DFT results

SCAN gives the Mg-Sc-Cu-Zn compound MgScCuZn in P-43m, no. 215 a DOS within ~0.4 eV of EF of 0.505 states/eV per atom.

SevenNet-l3i5 (machine-learned potential) predicts that ordered Mn3Si0.5Ge0.5C in I-42m, no. 121 has a mean atomic volume of 11.0 Å3/atom.

r2SCAN gives CaPdPO6 in P312 (-2.4% biaxial strain in the (0001) plane) a mean atomic volume of 11.1 Å3/atom.

PET-OMat-S (machine-learned potential) gives the Hf-Nb-Sn compound HfNb2Sn in P21/m, no. 11 a formation energy per atom of -0.18 eV per atom.

r2SCAN gives Ag3CuRu2 in Amm2 (+1.5% biaxial strain in the (001) plane) a distance from ruthenium to the furthest atom in its first coordination sphere of 2.967 Å and a (001) out-of-plane strain of -1.386 %.

LDA gives ordered WVS0.5Te3.5 in P3m1, no. 156 a DOS within ~0.4 eV of EF of 0.464 states/eV per atom, a spin polarisation in the vicinity of the Fermi level of -5.18 % and a maximum atom-resolved spin moment of 0.699 μB.

HSE06 predicts that C6H18Cr2N12 in R-3, no. 148 (pressure: 1 GPa) has a maximum atom-resolved spin moment of 2.724 μB.

PBEsol+SOC predicts that Gd2Mn2O7 in C2/m (-3.6% uniaxial strain along [100]) has a net magnetization of 1.81 μB/atom.

LDA gives Al3S4 (aluminum sulfide) in Fd-3m, no. 227 a formation energy per atom of -1.10 eV per atom.

SevenNet-0 (machine-learned potential) predicts that the Mo-Ru compound Mo8Ru in I4/mmm, no. 139 has a Hill shear modulus of 26.78 GPa, an E_VRH of 77.64 GPa, a C11 of 306.4 GPa, a C12 of 230.7 GPa, a C13 of 231.5 GPa and a C33 of 311.9 GPa.

r²SCAN+rVV10 predicts that MnGeO2 in Cmc21, no. 36 has a lattice parameter a of 3.037 Å, a unit-cell parameter b of 14.83 Å, a lattice parameter c of 4.708 Å, a volumetric mass density of 4.998 g/cm^3, a mean nearest-neighbour distance of 1.929 Å and a minimum first-shell coordination distance d_min of Ge of 1.900 Å.

PBEsol gives cubic perovskite KTaO3 ((110) in-plane biaxial strain of -1%) a mean atomic volume of 12.5 Å3/atom. In experiments on unstrained KTaO3 (Pm-3m), the volume is 12.69 Å³/atom (298 K, diffraction).